Computed values

1. α-NaAlO2 (R-3m): r2SCAN+rVV10 conduction-band effective mass 0.42 m0
2. Ho2GaSi (P21/m), elements: Ga and Si: DFT-PBEsol minimum Ga/Si site-exchange energy 0.05 eV
3. TaAs (I41md, no. 109), (103) surface: RPBE adsorption energy of intact CO2 (RPBE) -0.14 eV
4. AuNa2As (Cmcm, no. 63): DFT (r2SCAN) heat of formation -0.60 eV per atom
5. Zn3Pt2Y3 (Cmcm, no. 63), neutral Zn vacancy: DFT (r2SCAN) total magnetic moment change ΔM upon vacancy formation 0.00 μB
6. Mg4Ag5In (P4/mmm), (001) surface: DFT (r2SCAN) vacuum work function 4.21 eV
7. Cu2CdSnTe2S2 (C2): derived from HSE06, and from the study of doping limits (r2SCAN, against HSE06's band edges) energy difference between the n-type and p-type doping limits 0.50 eV
8. Au2Zr (I4/mmm, no. 139): r2SCAN+rVV10 (remark: the magnetic order is undecided) highest magnetic moment on any atom 0.21 μB, saturation magnetic polarisation J_s 0.00 T, abs(P(E_F)) 0.00 %, energy of the lowest non-ferromagnetic order relative to the ferromagnetic state -1 meV per magnetic atom
9. Sn6CoSc2 (Cmmm, no. 65), (010) surface: DFT (r2SCAN) (remark: on the Sc side of (010), next to Sc) energy barrier for H2 dissociation from the molecularly adsorbed state (r²SCAN) 0.93 eV, energy barrier for dissociating gaseous H2 on the surface (r²SCAN) 0.702 eV, energy of dissociatively adsorbed H2 with adjacent fragments, using the r²SCAN functional 0.40 eV, energy of the H2 dissociation transition state with the r2SCAN functional 0.70 eV
10. NiZnLa2O6 (P21/c, no. 14): hybrid DFT (HSE06) average volume per atom 11.5 Å3/atom
11. PrGeBi (Cmcm, no. 63), (151) surface: r2SCAN+rVV10 vacuum work function 4.12 eV
12. VCa5O6 (C2/m, no. 12): DFT (r2SCAN) net magnetic moment μ 0.00 μ_B/atom
13. In4Zn7Ag4AsTe16 (I-4, no. 82): HSEsol net magnetic moment μ 0.00 μ_B/atom
14. MnZnGeO4 (Pnma, no. 62): r2SCAN+U ρ_calc 5.19 g/cm^3, signed distance to the hull of all other phases (positive above) 23 meV/atom
15. Sn3GeO8 (Immm, no. 71): rev-vdW-DF2 ρ_calc 6.61 g/cm^3, signed distance to the hull of all other phases (positive above) 31 meV/atom
16. YPSe4 (P-1, no. 2): hybrid DFT (HSE06) calculated min. direct gap 1.86 eV
17. ZnLi2F4 (C2/m, no. 12): DFT (r2SCAN) net magnetic moment μ 0.00 μ_B/atom
18. CuPt-ordered GaAlAs2 (R3m): DFT (r2SCAN) average volume per atom 22.8 Å3/atom
19. Cu8InGa7O16 (P1): DFT (r2SCAN) average volume per atom 12.1 Å3/atom
20. α-Pt2Si, (101) surface: DFT (r2SCAN) vacuum work function 4.97 eV [lab value: Pt2Si (I4/mmm): work function = 5.17 eV (photoemission in ultrahigh vacuum)]
21. Ba2Ca2P2O11Se (P21/c, no. 14): DFT (r2SCAN) calculated band gap 5.06 eV
22. ThS (Fm-3m, no. 225): DFT (r2SCAN) average volume per atom 23.4 Å3/atom [lab value: volume = 22.93 Å³/atom (diffraction)]
23. Pd4Fe (I4/m, no. 87): r2SCAN+rVV10 net magnetic moment μ 0.92 μ_B/atom
24. ZnZr3N (Cmcm, no. 63): r2SCAN+rVV10 heat of formation -1.04 eV per atom